Computed values

[MS2] RuCo2 (Amm2) (remark: doubtful: the cell isn't fully relaxed): cell volume per atom = 12.0 Å³ per atom
[HSE03] ScPb2NbO6 (Pmm2), +0.8% [010] uniaxial strain: calculated smallest valence-to-conduction band gap at the same k-point = 3.292 eV [lab value: unstrained ScPb2NbO6 (alloy, Pm-3m): band gap 3.2 eV (optical absorption edge)]
[GGA-PBE] Cs2LiInI6 (P4/mmm) (remark: doubtful): electronic density of states near the Fermi level (within about 0.2 eV) = 0.158 states/eV per atom
[GGA-PBE] TiTaNb4N6 (P3m1), +2.25% [0001]/[1-100] shear strain: electronic density of states near the Fermi level (within about 0.4 eV) = 0.288 states/eV per atom, E_strain = 3.092 meV per atom, τ = 4.090 GPa
[r2SCAN+rVV10] titanium(II) selenide (P6_3/mmc), biaxially strained by -1.2% in the (0001) plane: cell volume per atom = 16.7 Å³ per atom [lab value: unstrained TiSe (P63/mmc): volume 17.06 Å³/atom (diffraction)]
[r²SCAN] Au3TaS2Te2 (Cmm2), biaxially strained by -1.6% in the (010) plane: conduction-band effective mass = 0.26 m₀
[GGA-PBE] Ag2GaAlS4 (I-4): crystal density = 4.184 g/cm3, average nearest-neighbor distance ⟨dNN⟩ = 2.356 Å, unit-cell edge length a = 5.758 Å, c-axis length = 10.55 Å, mean Ag-site bond distance (CN = 4) = 2.568 Å
[LDA] CoPd3 (P4/mmm), at 16 GPa: magnetic moment per atom = 0.68 μB per atom [lab value: CoPd3 (phase not stated) at ambient pressure: saturation moment per atom 0.84 μB]
[SCAN] zirconium(IV) oxide (Pbcn): calculated bandgap energy = 4.86 eV [lab value: ZrO2 (monoclinic, P21/c): band gap 5.83 eV (direct)]
[r²SCAN] Ba2TiMnO6 (Fm-3m) (remark: not the ground state; doubtful: it includes the strain energy of another functional's geometry): formation enthalpy = -2.98 eV atom⁻¹
[GGA-PBE] Hg-1223 (HgBa2Ca2Cu3O8), (100)-plane biaxial strain: +1.5%, cell clamped out of plane: calculated bandgap energy = 0.00 eV
[GGA-PBE] caesium peroxide (Immm), with the lattice vectors of RbO: average nearest-neighbor distance ⟨dNN⟩ = 2.191 Å, mean Cs-site bond distance (CN = 6) = 2.892 Å
[revPBE] Ni4N (P-43m), on the lattice of Mn4N: electronic density of states near the Fermi level (within about 0.2 eV) = 0.893 states/eV per atom
[r2SCAN+rVV10] germanous chloride (P-3m1): calculated bandgap energy = 2.62 eV
[GFN1-xTB (tight binding)] spinel LiTi2O4 (Fd-3m), +4.5% biaxial strain in the (001) plane, other dimensions held: calculated bandgap energy = 0.00 eV
[PBE+D3(BJ)] Ga8Te2Se5S (P3m1): formation enthalpy = -0.50 eV atom⁻¹
[SevenNet-l3i5 (machine-learned potential)] CaHfO2S (P4/mmm), at 3 GPa: lowest zone-centre optic mode frequency (negative when imaginary) = -212.7 cm-1
[MACE-MPA-0 (machine-learned potential)] Li4GeCO6 (C2) (remark: without LO-TO splitting): highest-frequency Γ mode without LO–TO splitting = 1392 cm-1
[GGA-PBEsol] K2Hf2O5 (Pnna), (001)-plane biaxial strain: -2.25%, cell clamped out of plane (remark: doubtful): E_strain = 14.35 meV per atom
[PBE+D3(BJ)] Ga2TeSe (R3m): unit-cell edge length a = 3.938 Å, c-axis length = 24.27 Å, crystal density = 5.287 g/cm3, average nearest-neighbor distance ⟨dNN⟩ = 2.513 Å, shortest center-to-vertex distance in the Te coordination polyhedron = 2.637 Å, longest Te–neighbour distance in the first coordination sphere = 2.637 Å
[PET-OMAD-S (machine-learned potential)] Rb4HgP2 (R-3m): cell volume per atom = 38.8 Å³ per atom
[PBE+rVV10L] Zn6S5Se (P3m1) (remark: doubtful: it includes the strain energy of another functional's geometry): formation enthalpy = -0.81 eV atom⁻¹
[GGA-PBEsol] wurtzite cadmium(II) telluride (P6_3mc): stiffness matrix element C33 = 71.52 GPa, stiffness matrix element C44 = 11.80 GPa, VRH Poisson's ratio = 0.352, longitudinal wave speed cL in a polycrystal = 3.219 km/s, transverse elastic wave velocity in the polycrystal = 1.540 km/s, θD from the mean sound velocity = 158.8 K [lab value: CdTe (F-43m): Poisson's ratio 0.4; CdTe (cubic, F-43m): Debye temperature 160 K; CdTe (zincblende, F-43m): longitudinal speed of sound 3.35 km/s, transverse speed of sound 1.7 km/s (300 K)]
[rev-vdW-DF2] HgPNI2 (Amm2): unit-cell edge length a = 4.005 Å, unit-cell parameter b = 11.05 Å, c-axis length = 7.111 Å, crystal density = 5.270 g/cm3, average nearest-neighbor distance ⟨dNN⟩ = 2.243 Å